Simulation summary

1T-SnSe2 [P-3m1]
functional: r2SCAN+rVV10
heat of formation: -0.44 eV/atom
lab value: formation enthalpy = -124.7 kJ/mol (298 K)

Y2ZnNiSe5 [C2/m]
functional: r2SCAN+rVV10
magnetization M: 0.00 μB per atom

Sn2BeN2 [P2_12_12_1]
functional: r2SCAN+rVV10
average volume per atom: 15.4 Å³ per atom

RbSc2PS2 [P-3m1]
functional: HSE06
calculated energy band gap: 1.08 eV

Mo2YLaN6 [Pbca]
functional: r²SCAN
D_calc: 5.41 g/cc
formation energy ΔE_cp relative to the most competing phases: -36 meV/atom
energy of cohesion: 5.95 eV/atom

Ca5CuN7 [Pmmm]
functional: the learned potential PET-MAD, at its own relaxed structure and not DFT's
equilibrium volume predicted by a machine-learned interatomic potential: 15.01 Å³ per atom
MLIP formation energy (MLIP-relaxed structures): -0.640 eV/atom
machine-learned force field energy above the hull of competing phases at MLFF-optimised geometries: 60 meV/atom

Ti5Pb9O28 [Cmmm]
functional: HSE06 with spin-orbit coupling
minimum direct gap minus fundamental gap from HSE06 with spin-orbit coupling: 0.00 eV
SOC-induced band gap narrowing (HSE06): -0.04 eV

PdMn3F8 [R-3], (0001)-oriented surface
functional: r²SCAN
VBM depth below vacuum: 6.07 eV

CuMg4O5 [C2/m]
functional: r2SCAN+U
D_calc: 4.28 g/cc

ScMnMgO4 [R3m]
functional: r²SCAN
calculated E_g^dir: 1.30 eV

GaCr3 [P4/mmm]
functional: r²SCAN
average volume per atom: 13.6 Å³ per atom
lab value: GaCr3 (Pm-3n): volume = 12.58 Å³/atom (diffraction)

GaFe2C [P6_3/mmc]
functional: r²SCAN
average volume per atom: 10.6 Å³ per atom

GaHgTe2 [R-3m]
functional: r²SCAN
calculated energy band gap: 0.00 eV

Cu2NiCl6 [C2/m], (001) surface
functional: r2SCAN+U
VBM depth below vacuum: 7.19 eV

Sc3Fe4MnY8O24 [Cc]
functional: HSE06
calculated E_g^dir: 2.85 eV
calculated band gap including spin-orbit coupling: 2.81 eV

ZrNi2S4 [P3m1]
functional: r2SCAN+rVV10
magnetization M: 0.00 μB per atom